First-principles data

N12 gives AgRu<sub>7</sub> [Fm-3m] a shear modulus (VRH average) of 163.4 GPa, an E<sub>VRH</sub> of 412.5 GPa, an elastic constant C<sub>11</sub> of 450.5 GPa, an elastic constant C<sub>12</sub> of 208.0 GPa, an elastic constant C<sub>44</sub> of 199.6 GPa and a Hill-averaged Poisson ratio of 0.262.
hybrid DFT (HSE06) predicts that Cs<sub>2</sub>CaMn<sub>2</sub>Te<sub>4</sub> [C2/m] (remark: not the ground state) has a theoretical electronic band gap of 2.28 eV.
LDA+SOC predicts that Na<sub>2</sub>Se [Pn-3m] has a hole effective mass (harmonic mean over directions) of 0.914 m_e.
DFT (r2SCAN) gives YCoIn [C2/m] a unit-cell parameter a of 12.12 Å, a b of 4.148 Å, a cell parameter along the c axis of 5.008 Å, a mass density of 7.078 g/cc, an average nearest-neighbor distance of 2.550 Å and a conventional unit cell angle β of 101.9 °.
DFT (PBEsol) gives BaPrAlO<sub>4</sub> [Cmcm] a net magnetic moment μ of 0.29 Bohr magnetons per atom.
DFT (PBEsol) gives Ho<sub>2</sub>CN<sub>2</sub>O<sub>2</sub> [P-3m1] (at 10 GPa) a maximum local spin moment of 3.837 Bohr magnetons.
HSE12s gives ZrTi<sub>2</sub>MoZn<sub>2</sub> [Cmmm] (+1.5% uniaxial strain along [001]) a cell volume per atom of 16.8 A^3/atom.
hybrid DFT (HSE06) predicts that Mg<sub>5</sub>Ag<sub>6</sub>Al [Immm] has an average DOS within approximately ±0.4 eV of the Fermi level of 0.236 states/eV per atom.
DFT (r2SCAN) predicts that epsilon-Ag3Sn [Pmmn] (-1% biaxial strain in the (100) plane) has a maximum distance from Sn to its first-shell neighbors of 3.007 Å and an out-of-plane strain ε<sub>⊥</sub> for the (100) orientation of 1.136 %.
DFT-LDA gives CuNbO<sub>3</sub> [C2/m] (+0.5% uniaxial strain along [001]) a theoretical minimum vertical band gap of 1.171 eV. When unstrained CuNbO3 (C2/m) is measured, the smallest direct gap is 2.09 eV (powder, diffuse reflectance).
DFT (r2SCAN) predicts that CdBe<sub>7</sub>S<sub>5</sub>Se<sub>3</sub> [P3m1] has a CBM effective mass of 0.54 m_e.
WC predicts that Pb2NiF6 [P-3m1] has a CBM effective mass of 1.83 m_e.